DFT results

Li2AgRhF8 (Cmmm) was studied in DFT-r2SCAN, where its formation energy equals -2.12 eV/atom. Within DFT-HSE06, AcPuPO2 (Cmcm) is found to have a computed band gap of 0.85 eV. Within r2SCAN+rVV10, C8H16BaN4O9S2 (P-1) is found to have a mean Bader charge (Ba) of 1.70 e, a mean Bader charge (C) of 0.83 e, a mean Bader charge (O) of -1.26 e, a mean Bader charge (N) of -1.34 e, a mean Bader charge (H) of 0.53 e and a mean Bader charge (S) of -0.04 e. Nd2Fe15Co2 (R-3m) was studied in DFT-r2SCAN, where its nearest neighbours (Co–Co) equals 2.33 Å, its nearest neighbours (Fe–Fe) equals 2.46 Å and its nearest neighbours (Nd–Fe) equals 3.06 Å. Within DFT-r2SCAN, Ag2V2O7 (Fdd2) is found to have a distance to the next valence band of its spin of 0.00 eV. KCuRuF6 (C2) was studied in DFT-r2SCAN, where its mean Bader charge (K) equals 0.92 e, its mean Bader charge (Cu) equals 1.30 e, its mean Bader charge (Ru) equals 1.87 e and its mean Bader charge (F) equals -0.68 e. Within r2SCAN+U shifted to the HSE06 gap, nickel sulphate (Pnma) is found to have a refractive index at 589 nm (along a) of 1.73, a refractive index at 589 nm (along b) of 1.76 and a refractive index at 589 nm (along c) of 1.73. When NiSO4 (Cmcm) is measured, the refractive index is 1.723 (powder, at 589 nm, greatest principal value, grain immersion in white light). CoTeSe (P213) was studied in DFT-r2SCAN, where its bulk modulus equals 75 GPa. CsRbKBi (F-43m) was studied in r2SCAN+rVV10, where its nearest neighbours (Cs–K) equals 3.82 Å, its nearest neighbours (Cs–Rb) equals 3.82 Å and its nearest neighbours (Rb–Bi) equals 3.82 Å. Co4NiPt4 (I4/mmm) was studied in DFT-r2SCAN, where its bulk modulus equals 233 GPa. Within r2SCAN+rVV10, La6AuS5 (C2/m) is found to have a nearest neighbours (La–S) of 2.89 Å and a nearest neighbours (La–Au) of 3.03 Å. Pd3AuZn4 (P4/mmm) was studied in DFT-r2SCAN, where its resistivity times mean free path along worst axis equals 12.3 ×10⁻¹⁶ Ω m². Na2AgF6 (P21/c) was studied in DFT-r2SCAN, where its elastic constant (C46) equals 2.1 GPa. Within r2SCAN+rVV10 shifted to the HSE06 gap, C6H6AgBF4N4 (Pc) is found to have a refractive index at 589 nm (at 55° from a) of 1.52, a refractive index at 589 nm (along b) of 1.78 and a refractive index at 589 nm (at 30° from c) of 1.85. Fr2YCuBr6 (Fm-3m) was studied in r2SCAN + SOC, where its valence spin splitting equals 0.00 meV, its valence spin splitting coefficient α equals 0.00 eV Å, its conduction spin splitting equals 0.00 meV and its conduction spin splitting coefficient α equals 0.00 eV Å. Within r2SCAN+rVV10, (N2H6)(C2O2N8) (P-1) is found to have a field gradient Vzz (C) of 1.47 ×10²¹ V/m², a field gradient's asymmetry (C) of 0.50, a field gradient Vzz (O) of 26.2 ×10²¹ V/m², a field gradient's asymmetry (O) of 0.21, a quadrupole coupling size (O) of 16.2 MHz and a highest NQR line (O) of 4.83 MHz.